First-principles data

NiAs-type NbS [#194] | r2SCAN | V/N 16 A^3/atom [experiment: volume 15.42 Å³/atom (diffraction)]
Al3NiCoRu [#156] | LDA | V/N 12 A^3/atom
LiO [#136], at 3 GPa | r²SCAN-L | V/N 9 A^3/atom [experiment: LiO (P63/mmc) at ambient pressure: volume 8.37 Å³/atom (diffraction)]
wurtzite BeO, -2% biaxial strain in the (10-10) plane | PET-MAD-S 1.6 (machine-learned potential) | V/N 7 A^3/atom [experiment: unstrained BeO (P63mc): volume 6.90 Å³/atom (diffraction)]